According to SevenNet-l3i5 (machine-learned potential), RuIrCuPt in P4mm has a volume of 14.2 Å³ per atom.
According to LDA, LiAg2H6 in P321 (+1.5% biaxial strain in the (10-10) plane) has a volume of 8.7 Å³ per atom.
According to PBE, Ho₉Fe₅Si₈ in Immm has a volume of 18.6 Å³ per atom.
At the PET-OMat-S (machine-learned potential) level, rhombohedral AlBiO₃ in R3c shows a volume of 11.4 Å³ per atom.
At the PET-OMAD-S (machine-learned potential) level, NbWTi₂O₈ in P2/m (under biaxial strain of -2% in the (010) plane) shows a volume of 10.6 Å³ per atom.
At the LDA level, Sn₂PbSi in Pmm2 (under biaxial strain of -1.5% in the (001) plane) shows a volume of 29.7 Å³ per atom.
At the PBEsol level, NiAl3 in P-6m2 shows a volume of 14.2 Å³ per atom.
According to GFN1-xTB (tight binding), WSSe in Pm (under biaxial strain of -2.4% in the (001) plane) has a volume of 17.1 Å³ per atom.
At the PBEsol level, LiMnNbO₄ in P4₃22 (remark: not the ground state) shows a volume of 11.3 Å³ per atom.
According to SCAN, LaY in P6̄m2 has a volume of 35.2 Å³ per atom.
According to PET-OMAD-S (machine-learned potential), ordered Ta₀.₅Nb₀.₅W in Pm has a volume of 16.5 Å³ per atom.
According to PBE, cubic ZnTe (under biaxial strain of +0.75% in the (001) plane) has a volume of 29.7 Å³ per atom. As measured, unstrained ZnTe (F-43m) has a volume of 28.22 Å³/atom (diffraction).